Simulation summary

alpha-ZrNCl [Pmmn]
functional: HSE06
calculated smallest direct band-gap energy Eg,dir: 2.89 eV
experiment: ZrNCl (R-3m): smallest direct gap = 3.4 eV (at an unstated temperature, by optical absorption)

orthorhombic CdHgMg [#62]
functional: r2SCAN, from the optical spectrum
intraband plasma frequency: 7.41 eV

trigonal Ti2CH2 [#164]
functional: r2SCAN+rVV10, from the optical spectrum
intraband plasma frequency: 3.85 eV

tetragonal ZrScN2 [#123]
functional: isotropic Eliashberg theory in PBEsol
superconducting transition temperature from isotropic Eliashberg theory: 0.6 K

trigonal Mo2ZnLi2N4 [#164]
functional: r²SCAN
calculated E_gap: 0.79 eV

tetragonal Nb5SeS [#107]
functional: r²SCAN
volume: 18.4 A^3/atom

tetragonal Bi5Hg2Li3Na2 [#107]
functional: r²SCAN
ΔEf: -0.32 eV atom⁻¹

monoclinic Nb4LaNaO12 [#6]
functional: r²SCAN
net magnetization: 0.00 μ_B/atom